Benchmark for orthorhombic La4Ni3O10 (Cmce)

### Volume
| source | value | notes |
|---|---|---|
| AM05 | 11.73 Å³/atom | calculated |
| r²SCAN0 | 12.09 Å³/atom | calculated |
| BEEF-vdW | 12.56 Å³/atom | calculated |
| vdW-DF3-opt2 | 11.96 Å³/atom | calculated |
| DFT-LDA | 11.33 Å³/atom | calculated |
| r²SCAN | 12.18 Å³/atom | calculated |
| HSE | 12.19 Å³/atom | calculated |
| RPBE | 12.81 Å³/atom | calculated |
| PBE+U | 12.8 Å³/atom | calculated |
| PBE0 | 12.19 Å³/atom | calculated |
| GGA-PBEsol | 11.71 Å³/atom | calculated |
| rVV10 | 12.57 Å³/atom | calculated |
| GGA-PBE | 12.38 Å³/atom | calculated |
| r²SCAN+U | 12.29 Å³/atom | calculated |
| measured | 12.16 Å³/atom | diffraction |